Calculated properties

orthorhombic ordered Mg0.5Zn0.5O in #51 (+2% equibiaxial strain in (100), other strain components zero) was studied in LDA (VWN), where its computed smallest valence-to-conduction band gap at the same k-point equals 2.178 eV. When Mg0.5Zn0.5O (alloy, P63mc) is measured, the band gap is 4.5 eV (film).